Simulation summary

We ran rigid-ion Morse (force field) on rhombohedral ZnMgO2 (R-3m) (under biaxial strain of +2.4% in the (0001) plane) and found that its atomic volume is 9.6 Å3/atom. When trigonal PbSi7C8 (P3m1) (uniaxial [0001] strain of +0.75%) is calculated with DFT (LDA), the atomic volume is 11.1 Å3/atom. We ran DFT (LDA) on rhombohedral Ga7N2As5 (R3m) and found that its atomic volume is 19.1 Å3/atom. In experiments on Se (P3221), the volume is 27.10 Å³/atom (diffraction). When gray selenium is calculated with DFT (r2SCAN), the atomic volume is 29.1 Å3/atom. We ran DFT-PBE on Cs2Zn2Cl3Br3 (P-6m2) (-1.2% biaxial strain in the (10-10) plane) and found that its atomic volume is 31.4 Å3/atom. When AlBP2 (P-6m2) is calculated with PBE+D3(BJ), the atomic volume is 16.6 Å3/atom. In experiments on unstrained Ru2B3 (P63/mmc), the volume is 9.36 Å³/atom (diffraction). When hexagonal Ru2B3 (P6_3/mmc) (under biaxial strain of +2% in the (10-10) plane) is calculated with DFT (LDA), the atomic volume is 9.3 Å3/atom. When tetragonal NiCo2VSi8 (P4/mmm) (under 4 GPa pressure) is calculated with DFT (LDA), the atomic volume is 12.9 Å3/atom.